First-principles data

Task: estimate the r2SCAN meta-GGA result for the (10-17) surface of Cr4ZrN5 (space group P63/mmc).
Answer: surface energy per unit area 2.45 J/m2

Q: What does r2SCAN meta-GGA give for ZnWN$_{2}$ (space group R3m)?
A: The average volume per atom is 10.6 Å³ per atom.

Task: estimate the r2SCAN meta-GGA result for the NiPd$_{3}$Si$_{4}$(0 1 2) surface (space group P2$_{1}$/m) (spin-paired calculation).
Answer: work function 4.80 eV

Task: estimate the r2SCAN meta-GGA result for Sr$_{3}$Ca$_{3}$CuNi$_{4}$O$_{15}$ (space group R3).
Answer: E$_{f}$ -1.99 eV per atom

Task: estimate the HSE06 hybrid DFT result for KH4B5C2O8 (space group Pma2).
Answer: calculated E$_{gap}$ 3.98 eV

Task: estimate the the study of adsorption in HSE06 (starting from r2SCAN+rVV10's structures) result for the VGaAl$_{2}$(1 1 2) surface (space group I4/mmm).
Answer: hydrogen adsorption energy calculated with the HSE06 hybrid functional -0.51 eV

Task: estimate the r2SCAN+rVV10 result for NaNd$_{12}$Te$_{14}$ (space group Pmm2).
Answer: E$_{f}$ -1.66 eV per atom

Task: estimate the r2SCAN+U result for Ni3TeO6-type Mn$_{2}$ScSbO$_{6}$.
Answer: maximum on-site magnetic moment 4.18 Bohr magnetons, saturation magnetisation μ_0M_s 0.00 T and lowest energy among non-FM spin configurations, referenced to FM -16.5 meV per magnetic atom
Measurements on it find an ordered moment of 4.62 μB (for Mn, 4 K, neutron powder diffraction).

Task: estimate the r2SCAN meta-GGA result for Ti$_{2}$AuB$_{3}$ (space group P$\bar{3}$m1).
Answer: net magnetic moment μ 0.00 μB/atom

Task: estimate the r2SCAN meta-GGA result for interstitial H in Gd2Pt (space group Pnma).
Answer: H binding energy (one added atom) 0.60 eV, excess volume of the cell with one added H atom over the pristine cell 2.4 Å^3 and change in the cell's net magnetic moment due to a single hydrogen interstitial -0.35 Bohr magnetons

Q: What does r2SCAN+rVV10 give for Na2ZnH2Te (space group Imm2)?
A: The ρ$_{calc}$ is 3.46 g/cm3 and the cohesive energy is 2.34 eV per atom.

Task: estimate the HSE06 with spin-orbit coupling result for Na$_{2}$BaPb$_{2}$TeSe$_{3}$ (space group R3m).
Answer: difference between the direct and fundamental band gaps (HSE06+SOC) 0.04 eV and spin–orbit lowering of the HSE06 gap E$_{g}$ 0.48 eV

Task: estimate the HSE06 hybrid DFT result for AgScV$_{2}$O$_{7}$ (space group P2$_{1}$/c).
Answer: average volume per atom 15.2 Å³ per atom

Task: estimate the DD-RSH-CAM with spin-orbit coupling result for BiTeO$_{4}$ (space group Cc).
Answer: calculated difference between the lowest direct and fundamental band gaps (E$_{dir}$ − E$_{g}$) in DD-RSH-CAM 0.11 eV

Q: What does r2SCAN meta-GGA give for the (131) surface of Ti5TaC6 (space group C2/m)?
A: The surface energy per unit area is 1.71 J/m2.

Q: What does r2SCAN meta-GGA give for the OsBe$_{4}$Ge(2 1 1) surface (space group F$\bar{4}$3m)?
A: The surface energy per unit area is 1.93 J/m2.